Computed values

rhombohedral Be2Cd2HgS5 in R3m by HSE06 -> calculated smallest direct gap 1.723 eV
CAsO3 in R-3m by r2SCAN+D3(BJ) -> calculated smallest direct gap 1.587 eV
monoclinic GaSi3C3N in Pm by M08-HX -> calculated smallest direct gap 6.758 eV
cubic ordered Hg0.25Mg0.75Se in P-43m by PBEsol -> calculated smallest direct gap 1.334 eV
SnS2 in P42/nmc by r2SCAN+rVV10 -> calculated smallest direct gap 1.418 eV; vs experiment: SnS2 (P-3m1): smallest direct gap 2.88 eV (optical measurement)
Be2CuGaS4 in I-42m by evGW0@PBEsol -> calculated smallest direct gap 3.539 eV
trigonal Li3YAs2 in P-3m1 by r2SCAN -> calculated smallest direct gap 1.524 eV
rhombohedral ordered Ga0.4Al0.6P0.6As0.4 in R3m, (0001) in-plane biaxial strain of +1%, no out-of-plane cell relaxation by r2SCAN -> calculated smallest direct gap 1.672 eV
α-WCl6 by revM11 -> calculated smallest direct gap 7.847 eV
trigonal ordered Mg0.5Zn0.5S0.25Se0.75 in P3m1, ε_[11-20] = +1%, uniaxial by B1WC -> calculated smallest direct gap 2.533 eV
trigonal RbLaSnBr6 in P312, -1% equibiaxial strain in (11-20) by PBEsol -> calculated smallest direct gap 3.098 eV
tetragonal Al3NAs2 in I-4m2, uniaxial strain ∥ [110]: +1.5%, transverse dimensions constant by PBEsol -> calculated smallest direct gap 0.227 eV
trigonal ordered GaTe0.125Se0.875 in P3m1, ε_[11-20] = +0.75%, uniaxial by HSE06+D3(BJ) -> calculated smallest direct gap 1.421 eV
Cu2SiS3 in Imm2 by HSE06 -> calculated smallest direct gap 1.232 eV; vs experiment: Cu2SiS3 (Cc): band gap 2.56 eV (powder)
tetragonal Ag2GaBO4 in I-4, (001) in-plane biaxial strain of +1.5%, no out-of-plane cell relaxation by HSE06 -> calculated smallest direct gap 2.409 eV, energy relative to the unstrained cell 4.952 meV/atom, mean in-plane stress, positive in tension 4.510 GPa
chalcopyrite ZnGeP2 in I-42d, +1% biaxial strain in the (110) plane, other dimensions held by LDA -> calculated smallest direct gap 1.091 eV; vs experiment: unstrained ZnGeP2 (chalcopyrite, I-42d): smallest direct gap 2.37 eV (300 K, A transition, pseudodirect material)